DFT results

We ran PET-OMat-S+D3(BJ) (machine-learned potential) on Cs$_{4}$IrS$_{4}$ in C2/m (remark: not the ground state) and found that its cell volume per atom is 34.9 Å³ per atom.

We ran r²SCAN on FeAlSi$_{2}$ in Cmcm and found that its cell volume per atom is 12.8 Å³ per atom.

We ran r²SCAN on Rb2PbCd2Se4 in C2/m (at 6 GPa) and found that its cell volume per atom is 27.0 Å³ per atom.

As measured, C4H10Br2CuN10 (P-1) at ambient pressure has a volume of 11.06 Å³/atom (295 K, diffraction). We ran rVV10 on C4H10Br2CuN10 in P-1 (at 4 GPa) and found that its cell volume per atom is 9.4 Å³ per atom.

When CaNa$_{2}$Se$_{2}$ in P$\bar{3}$m1 is calculated with GGA-PBEsol, the cell volume per atom is 25.2 Å³ per atom.

When ZnInGeAs$_{3}$ in Cm ((001)-plane biaxial strain: +1.5%) is calculated with GGA-PBEsol, the cell volume per atom is 24.7 Å³ per atom.

We ran PET-OMat-S (machine-learned potential) on Y$_{2}$Mn$_{2}$Ga$_{2}$B in C2/m and found that its cell volume per atom is 17.4 Å³ per atom.

We ran MACE-MPA-0 (machine-learned potential) on Ir2Ni in P-3m1 (+0.75% biaxial strain in the (11-20) plane) and found that its cell volume per atom is 13.6 Å³ per atom.

When Cd$_{2}$Hg$_{2}$ZnSe$_{3}$S$_{2}$ in Cm ((100)-plane biaxial strain: +2%) is calculated with PET-OMat-S (machine-learned potential), the cell volume per atom is 27.9 Å³ per atom.

When TaZnGa$_{2}$ in P4/mmm is calculated with MACE-MPA-0 (machine-learned potential), the cell volume per atom is 15.8 Å³ per atom.

We ran GGA-PBEsol on Ti2Ru2CoCuAl2 in I-4 and found that its cell volume per atom is 13.2 Å³ per atom.

When Kr in Im-3m is calculated with r2SCAN+rVV10, the cell volume per atom is 44.4 Å³ per atom.

When CaGa2Sb in P4/mmm is calculated with rev-vdW-DF2, the cell volume per atom is 23.0 Å³ per atom.

When MnZnF$_{4}$ in P$\bar{1}$ is calculated with r2SCAN+rVV10 (remark: not the ground state), the cell volume per atom is 11.9 Å³ per atom.

We ran GGA-PBEsol on Ti$_{5}$Al$_{3}$ in I4/mcm and found that its cell volume per atom is 16.4 Å³ per atom.

We ran HSE06 on Cu$_{2}$SnTe$_{3}$ in Imm2 and found that its cell volume per atom is 29.0 Å³ per atom.

When CaTa$_{2}$Sb$_{2}$O$_{11}$ in Cm is calculated with SevenNet-0 (machine-learned potential), the cell volume per atom is 15.5 Å³ per atom.

When Ga$_{4}$AlN$_{2}$As$_{3}$ in R3m is calculated with GGA-PBEsol, the cell volume per atom is 17.6 Å³ per atom.

We ran r²SCAN on RuMo$_{3}$ in P2$_{1}$/m and found that its cell volume per atom is 15.4 Å³ per atom.

Experimentally, Li3SbO4 (P2/c) has a volume of 9.49 Å³/atom (293 K, diffraction). We ran GGA-PBEsol on lithium orthoantimonate in C2/m and found that its cell volume per atom is 9.4 Å³ per atom.

When Ta3WS6 in R3 is calculated with PET-MAD-S 1.6 (machine-learned potential), the cell volume per atom is 17.4 Å³ per atom.

When Fe2Se3O12 in P21/c is calculated with HSE06 (remark: not the ground state), the cell volume per atom is 13.8 Å³ per atom.

We ran PET-OMat-S (machine-learned potential) on Ta$_{2}$Nb$_{3}$Ti$_{2}$ in R$\bar{3}$m and found that its cell volume per atom is 17.9 Å³ per atom.

When unstrained TiB (Pnma) is measured, the volume is 10.67 Å³/atom (diffraction). When TiB in Pnma (+3% uniaxial strain along [100]) is calculated with r²SCAN, the cell volume per atom is 10.8 Å³ per atom.

Experiment gives unstrained C5FeO5 (C2/c) a volume of 16.01 Å³/atom (diffraction). We ran r2SCAN+rVV10 on C$_{5}$FeO$_{5}$ in C2/c ((100)-plane biaxial strain: +1.2%) and found that its cell volume per atom is 15.0 Å³ per atom.

We ran r²SCAN on LiLa$_{2}$CuO$_{2}$S$_{2}$ in P$\bar{4}$m2 and found that its cell volume per atom is 17.1 Å³ per atom.

When TiIrRhCd in F$\bar{4}$3m is calculated with GGA-PBEsol, the cell volume per atom is 15.1 Å³ per atom.

We ran HSEsol+SOC on RuCoAg$_{2}$Al$_{6}$ in P3m1 ((10$\bar{1}$0)-plane biaxial strain: -1.2%) and found that its cell volume per atom is 15.2 Å³ per atom.

We ran GGA-PBEsol on ScMo$_{2}$B$_{6}$ in P6/mmm and found that its cell volume per atom is 8.8 Å³ per atom.

Experimentally, C20H20AsF6O4S12 (P-1) at ambient pressure has a volume of 12.47 Å³/atom (293 K, diffraction). We ran r2SCAN+D3(BJ) on C$_{20}$H$_{20}$AsF$_{6}$O$_{4}$S$_{12}$ in P$\bar{1}$ (P = 3 GPa) and found that its cell volume per atom is 10.3 Å³ per atom.

When calcium bromide chloride in Cmmm is calculated with r²SCAN, the cell volume per atom is 31.0 Å³ per atom.

When CoRh3Sb4P4 in P1 is calculated with MACE-MPA-0 (machine-learned potential), the cell volume per atom is 18.3 Å³ per atom.